tetragonal In3GaTe4 (I422)
functional: DFT-PBEsol
highest phonon frequency at q = 0 for the cell used in the calculation: 183.2 cm-1

BeZrB (P-6m2)
functional: DFT (r2SCAN)
unit-cell parameter a: 3.413 Å
lattice parameter c: 3.495 Å
D_calc: 5.231 g/cm^3
average distance from each atom to its closest neighbor: 2.192 Å
shortest interatomic distance: 1.970 Å

orthorhombic LiGaS2 (Pna21), (0 1 0) surface plane, d_slab = 11.8 Å
functional: DFT (LDA)
electron affinity: 3.78 eV

orthorhombic HfSiO4 (Fmmm)
functional: DFT (r2SCAN)
formation energy: -3.24 eV atom⁻¹
measured: HfSiO4 (hafnon (zircon structure), I41/amd): formation enthalpy -2050.6 kJ/mol (298 K, drop solution calorimetry)

KAlF4, (100) film, about 7 Å thick (on the ordered crystal's own axes), with H for the outermost F
functional: DFT-PBE
electron affinity: 1.62 eV

rhombohedral ZrTiN2 (R-3m), neutral vacancy on the Zr sublattice, 32-atom simulation cell
functional: DFT-PBEsol
mean radial displacement of the defect's first coordination shell (positive outward): 0.057 Å
largest displacement of a host atom: 0.094 Å

NiAs2, (111) thin film, ca. 10 Å thick, outermost arsenic exchanged for phosphorus
functional: DFT-PBE
density of states N(E) averaged over approximately EF ± 0.2 eV: 0.384 states/eV per atom

monoclinic Ge4SSeTe2 (Pm), two-dimensional (2D) nanosheet, number of layers: 2
functional: DFT (LDA)
remark: doubtful
ionisation energy: 4.61 eV

Pb4SnSe5 (I4/mmm)
functional: DFT-PBE
remark: doubtful: it includes the strain energy of another functional's geometry
formation energy: -0.53 eV atom⁻¹

Ga2BAsSb2 (Imm2), (100) surface, 4.0 Å film
functional: DFT (r2SCAN)
ionisation energy: 4.98 eV

orthorhombic ZrS2 (Pca21)
functional: DFT-PBEsol
conduction-band effective mass: 0.81 m0

trigonal Ga2AlP2As (P3m1)
functional: DFT-PBEsol
min. optical phonon freq. at Γ (imag. as negative): 62.20 cm-1
relative permittivity εr (electronic contribution, averaged over directions): 10.56

GeTiO3 (R-3), sheet, 1 layer
functional: rev-vdW-DF2
calculated minimum direct band gap: 2.126 eV

cubic Hg4Se3S (P-43m)
functional: Stillinger-Weber (force field)
elastic Debye temperature θD: 173.9 K

monoclinic Mg6As2BiSb (C2), neutral vacancy on the As sublattice (site 1 of 2), 30-site supercell, all Δμ = 0 relative to the elemental phases
functional: DFT (LDA)
remark: doubtful: it includes the strain energy of another functional's geometry
formation energy: 3.23 eV

Zn2PI (P3m1)
functional: DFT-PBEsol
conduction-band effective mass: 0.18 m0

orthorhombic Th2Al5Pt (Amm2)
functional: DFT-PBEsol
density of states N(E) averaged over approximately EF ± 0.4 eV: 0.500 states/eV per atom
G_VRH: 33.71 GPa
Young's modulus (Voigt–Reuss–Hill average): 91.06 GPa
highest phonon frequency at q = 0 for the cell used in the calculation: 344.5 cm-1
Poisson's ratio (Hill): 0.351
polycrystalline longitudinal sound velocity: 4.258 km/s

monoclinic Sn2GeSe6 (C2/m), two-dimensional (2D) nanosheet, number of layers: 3
functional: revTPSS
electron affinity: 5.53 eV

tetragonal BaMg2Pb2 (P4/nmm), (1 0 0) surface plane, d_slab = 4.9 Å
functional: DFT-PBEsol
E_surf: 0.62 J m-2

trigonal HgZn2S2Se (P3m1)
functional: DFT-PBE
formation energy: -0.52 eV atom⁻¹

monoclinic Ti2SiGe (C2/m), (0 1 0) surface plane, d_slab = 3.6 Å
functional: r²SCAN+SOC
remark: doubtful: it includes the strain energy of another functional's geometry
E_surf: 1.68 J m-2

orthorhombic HfGeO4 (Cmmm)
functional: MACE-MPA-0 (machine-learned potential)
volume: 11.2 Å³/atom
measured: HfGeO4 (I41/a): volume 10.34 Å³/atom (diffraction)

monoclinic Bi2InSbTe3Se3 (Cm), two-dimensional (2D) nanosheet, number of layers: 2
functional: DFT (LDA)
remark: doubtful
electron affinity: 5.07 eV

PtSTe (P3m1), (11-20) surface, 3.8 Å film
functional: DFT-PBE
electron affinity: 4.07 eV

orthorhombic SrAg2 (Imma), Zr replacing Sr, 1 out of 8
functional: DFT (r2SCAN)
density of states N(E) averaged over approximately EF ± 0.4 eV: 0.540 states/eV per atom

monoclinic BiSb3Se2Te4 (Cm), two-dimensional (2D) nanosheet, 1-layer slab
functional: PBE+D3(BJ)
electron affinity: 4.27 eV

β-CuCl, (10-10) surface plane, d_slab = 6.6 Å
functional: DFT-PBEsol
remark: doubtful: it includes the strain energy of another functional's geometry
E_surf: 0.08 J m-2

SnPbSi2Ge4 (I-4)
functional: DFT (r2SCAN)
volume: 25.2 Å³/atom

TaNbC2 (C2/m), (100) surface, 17.8 Å film
functional: RPBE
remark: doubtful: it includes the strain energy of another functional's geometry
E_surf: 1.29 J m-2

KBiF6 (Ia-3)
functional: PBE0@PBE
remark: doubtful
calculated widest gap in the density of states around EF: 5.779 eV

orthorhombic LaScO3, neutral vacancy on the La sublattice, 40-site supercell, all Δμ = 0 relative to the elemental phases
functional: DFT (r2SCAN)
remark: doubtful: it includes the strain energy of another functional's geometry
formation energy: 13.60 eV

Ruddlesden–Popper Li2SrNb2O7 (Cmcm), F replacing O (site 1 of 4), 1 out of 14
functional: hybrid DFT (HSE06)
calculated widest gap in the density of states around EF: 2.681 eV
calculated E_gap (HOMO-LUMO): 0.000 eV